Computed values

| Formula | Space group | System | Method | Remark | Result | experiment |
|---|---|---|---|---|---|---|
| β-GaLiO₂ | - | - | vdW-DF3-opt2 | - | energy of formation -2.2 eV/atom | - |
| B3 BeTe | - | - | r2SCAN+D3 | - | lattice constant a 5.623 Å | a = 5.626 Å (sphalerite, 298 K) |
| L12 In₃Tm | - | - | rev-vdW-DF2 | - | lattice constant a 4.580 Å | a = 4.549 Å (diffraction) |
| Ag | No. 225 | - | HSE06+D3 | - | isotropic shear modulus 37.9 GPa; isotropic Young's modulus 102 GPa; isotropic Poisson's ratio 0.353; elastic constant C11 141 GPa; elastic constant C12 104 GPa; elastic constant C13 104 GPa | shear modulus 28 GPa (single crystal), Young's modulus 76 GPa (fcc, 293 K), Poisson's ratio 0.367 (isotropic), C11 124 GPa (fcc, 298 K), C12 93.7 GPa (single crystal, 298 K) |
| 1T-ZrSe2 | P-3m1 | on the r2SCAN+rVV10 structure | G0W0 and the Wannier-Mott model, for the lowest exciton, which may be dark or indirect | estimated for the indirect exciton, with the direct one at 1.99 eV, and with the binding by the Wannier–Mott model | theoretical optical gap 1.18 eV | band gap 1.2 eV |
| orthorhombic GeS₂ | No. 43 | geometry optimized at the r²SCAN+rVV10 level | diffusion Monte Carlo | - | cohesive energy 3.68 eV per atom | GeS2 (phase not stated): cohesive energy 3.63 eV per atom (heats of formation) |
| Mn-Sn compound Mn₃Sn | No. 194 | - | r2SCAN+D3 | in the listed cell's axes, as a mean over any domains of the calculated Cmcm structure | elastic constant C11 128 GPa; elastic constant C12 40.6 GPa; elastic constant C13 42.1 GPa; elastic constant C33 154 GPa; elastic constant C44 39.0 GPa; elastic constant C66 43.6 GPa | C13 18.1 GPa (hexagonal kagome, antiferromagnetic, single crystal, 300 K, resonant ultrasound spectroscopy), C33 165.3 GPa (hexagonal kagome, antiferromagnetic, single crystal, 300 K, resonant ultrasound spectroscopy), C44 52 GPa (hexagonal kagome, antiferromagnetic, single crystal, 300 K, resonant ultrasound spectroscopy), C66 50.8 GPa (hexagonal kagome, antiferromagnetic, single crystal, 300 K, resonant ultrasound spectroscopy) |
| U3Si | I4/mcm | - | MS2 | - | lattice constant a 5.870 Å; lattice constant c 8.422 Å | a = 6.03, c = 8.7 Å (SiU3 type) |
| cobalt iron silicide (Co₂FeSi) | No. 225 | - | GGA-PBEsol | - | volume 11 Å³/atom | - |
| stannite-type SnCdCu₂Se₄ | - | r2SCAN-optimized structure | mBJ | - | theoretical least direct gap 0.26 eV | band gap 0.96 eV |
| Eu2ZnGe2OS6 | P-421m | - | r2SCAN0 | - | theoretical band gap 3.1 eV | band gap 2.35 eV (powder, diffuse reflectance) |
| stephanite (Ag₅SbS₄) | - | - | B3LYP | it relaxed far from the starting structure | lattice constant a 7.654 Å; lattice constant b 13.285 Å; lattice constant c 10.149 Å | a = 7.84, b = 12.47, c = 8.54 Å (diffraction, on the paper's own axes) |
| tetragonal BiOI | - | - | GGA-PBE | - | energy of formation -1.0 eV/atom | - |
| rock-salt MgS | - | - | MS2 | without LO-TO splitting | top optical phonon 237 cm-1 | highest zone-centre phonon 240 cm⁻¹ (infrared spectroscopy) |
| aluminate sodalite WAl₆Ca₄O₁₆ | No. 217 | - | r2SCAN+D3 | D3 may have made this false | bulk modulus 90 GPa | WAl6Ca4O16 (sodalite type): bulk modulus 59 GPa |
| TbPO4 | I41/amd | - | revTPSS | - | volume 12 Å³/atom | volume 12.13 Å³/atom (diffraction) |
| wolframite InTaO4 | P2/c | on the r2SCAN structure | evGW0 | - | theoretical least direct gap 6.16 eV | - |
| NaCl-type RbI | - | - | RPBE | of the electrons alone, at long wavelengths | refractive index 1.58; birefringence 0.000 | refractive index 1.65 (rocksalt, single crystal) |
| orthoferrite FeYbO₃ | - | - | r2SCAN+U | - | volume 11 Å³/atom | volume 11.01 Å³/atom (diffraction) |
| sodium vanadium oxide (NaV₂O₄) | No. 15 | - | GGA-PBEsol | - | longitudinal speed of sound 6.02 km/s; transverse speed of sound 3.23 km/s; Debye temperature 421 K | - |
| vacancy-ordered double perovskite Rb₂TeBr₆ | No. 225 | - | PBE+D3 | - | theoretical least direct gap 2.16 eV | - |
| mercury chloride (HgCl) | No. 139 | - | optB88-vdW | - | lattice constant a 4.501 Å; lattice constant c 11.071 Å | a = 4.478, c = 10.91 Å (calomel, 299 K, X-ray diffraction) |
| CuBaSeF | No. 129 | - | RPBE | - | energy of formation -2.0 eV/atom | - |
| barium mercury selenide (BaHgSe₂) | No. 26 | - | r2SCAN+D3 | - | theoretical least direct gap 1.24 eV | band gap 1.56 eV (optical diffuse reflectance spectroscopy) |
| α-Bi | - | - | LAK | - | volume 42 Å³/atom | volume 35.39 Å³/atom (diffraction) |
| D022 Al₃Ta | - | - | GGA-PBE | - | lattice constant a 3.858 Å; lattice constant c 8.566 Å | a = 5.433 Å (D0_22, enlarged cell, a is sqrt2 times conventional) |
| 2H-MoSe2 | P63/mmc | - | revPBE+D3 | - | elastic constant C33 100 GPa; elastic constant C44 33.6 GPa; elastic constant C66 78.1 GPa | C33 54.9 GPa (femtosecond pump-probe), C44 18.8 GPa (single crystal, micro-Brillouin light scattering), C66 71 GPa (single crystal, micro-Brillouin light scattering) |
| MnNi | P4/mmm | - | GGA-PBEsol | - | volume 11 Å³/atom | volume 11.89 Å³/atom (diffraction) |
| CuBiOSe | No. 129 | - | revPBE+D3 | - | lattice constant a 3.899 Å; lattice constant c 8.784 Å | a = 3.919, c = 8.907 Å (tetragonal ZrCuSiAs type, 300 K, powder XRD) |
| Ni2MnGa | Fm-3m | - | PBE+D3 | - | net moment 1.0 μB/atom | saturation moment per atom 1.04 μB (L21, spontaneous magnetisation at 4.2 or 5 K) |
| PtS | P42/mmc | - | HSE06+D3 | - | lattice constant a 3.448 Å; lattice constant c 6.051 Å | a = 3.47, c = 6.109 Å (tetragonal) |
| rock-salt CaSe | No. 225 | geometry optimized at the r²SCAN+rVV10 level | LAK | - | theoretical band gap 2.7 eV | band gap 3.85 eV (NaCl type, single crystal, 2 K, indirect, X conduction band to Γ valence band) |